Computed values

HfVSn₂S₈ (C2/m) was studied in MACE-MPA-0 (machine-learned potential), where its ΔH_f equals -0.7 eV per atom.

Sn₃Ge₅ (P3m1) (+1% biaxial strain in the (0001) plane) was studied in vdW-DF-cx, where its E_strain equals 1.954 meV/atom and its average in-plane stress (tensile positive) equals 1.150 GPa.

Within LDA, NiZnSn2 (P-3m1) (at 5 GPa) is found to have a V/N of 17 Å3/atom.

Within LDA, Au₂HgSn (P6̄m2) (at 1 GPa) is found to have a dilatation ΔV/V of -0.994 %.

IrCo₂Ag (P4/mmm) was studied in PET-OMat-S (machine-learned potential), where its V/N equals 14 Å3/atom.

Within PET-OMAD-S (machine-learned potential), rock-salt LaSb (Fm-3m) (at 2 GPa) is found to have a V/N of 33 Å3/atom. Measurements on LaSb (Fm-3m) at ambient pressure find a volume of 34.17 Å³/atom (diffraction).

ScIn3Ga2N6 (Cm) was studied in r2SCAN+rVV10, where its calculated bandgap energy equals 1.1 eV.

MgZnAl₄O₈ (F4̄3m) was studied in MACE-MPA-0 (machine-learned potential), where its bulk elastic modulus equals 192 GPa.

BaS₂ (I4/mmm) was studied in PBE0, where its calculated bandgap energy equals 3.0 eV. In experiments on BaS2 (C2/c), the band gap is 2.72 eV (nanostructure, diffuse reflectance).

Within PET-OMat-S (machine-learned potential), a sheet of CoPS4 is found to have a ΔH_f of -0.3 eV per atom.

Within PBE+U, AgCoAs₂O₇ (P2₁) is found to have a net spin moment of 0.2 Bohr magnetons per atom.

Within PET-MAD-S 1.6+D3(BJ) (machine-learned potential), zincblende InP (-1% uniaxial strain along [111]) is found to have a V/N of 25 Å3/atom. As measured, unstrained InP (F-43m) has a volume of 25.41 Å³/atom (diffraction).